GGA-PBE predicts that monoclinic Ni₅Ge₃ in C2/c, No. 15 ((100) biaxial strain, ε = -2%) has an atomic volume of 12.4 Å3/atom.
PET-OMAD-S (machine-learned potential) predicts that SnSiGe2 in P3m1 has an atomic volume of 24.7 Å3/atom.
In experiments on HgI2 (P42/nmc), the volume is 39.46 Å³/atom (diffraction). PBEsol+D3(BJ) gives red HgI₂ an atomic volume of 37.1 Å3/atom.
rev-vdW-DF2 predicts that orthorhombic ordered W₀.₂₅Mo₀.₇₅Te₂ in Imm2, No. 44 (uniaxial strain ε = +2.4% along [001]) has an atomic volume of 25.7 Å3/atom.
When MnS (F-43m) is measured, the volume is 21.95 Å³/atom (diffraction). r²SCAN gives orthorhombic MnS in Cmc2₁, No. 36 an atomic volume of 21.4 Å3/atom.
PBE+U gives monoclinic FeBa₂As₂O₈ in C2/m, No. 12 an atomic volume of 18.2 Å3/atom.
GGA-PBE predicts that trigonal Ga₂Co₆Mn₃Ge in P3̄m1, No. 164 (uniaxial strain ε = -4.5% along [112̄0]) has an atomic volume of 11.5 Å3/atom.
PET-OMAD-S (machine-learned potential) predicts that monoclinic AlCo₂CuO₄ in C2/m, No. 12 ((001) biaxial strain, ε = +0.75%) has an atomic volume of 9.9 Å3/atom.
GGA-PBE gives orthorhombic Al₂GaPAs₂ in Imm2, No. 44 an atomic volume of 22.6 Å3/atom.
Stillinger-Weber (force field) gives tetragonal Hg₃S₂Te in I4̄m2, No. 119 an atomic volume of 27.7 Å3/atom.
GGA-PBE predicts that tetragonal Ni₃Pt₃FeMn in P4̄m2, No. 115 ((001) biaxial strain, ε = -1.5%) has an atomic volume of 13.1 Å3/atom.
GGA-PBEsol gives tetragonal NiCuSrAs₂ in I4̄m2, No. 119 ((110) biaxial strain, ε = +0.75%) an atomic volume of 17.8 Å3/atom.
GGA-PBE predicts that orthorhombic ZrGe₂SiO₈ in Immm, No. 71 has an atomic volume of 10.2 Å3/atom.
GGA-PBE predicts that orthorhombic FeMgO₂ in Pmmm, No. 47 ((001) biaxial strain, ε = +0.5%) has an atomic volume of 9.9 Å3/atom.
GGA-PBEsol predicts that rhombohedral GaInNSb in R3m, No. 160 ((0001) biaxial strain, ε = -1%) has an atomic volume of 21.1 Å3/atom.
GGA-PBEsol predicts that hexagonal V₂Si in P6₃/mmc, No. 194 has an atomic volume of 12.7 Å3/atom.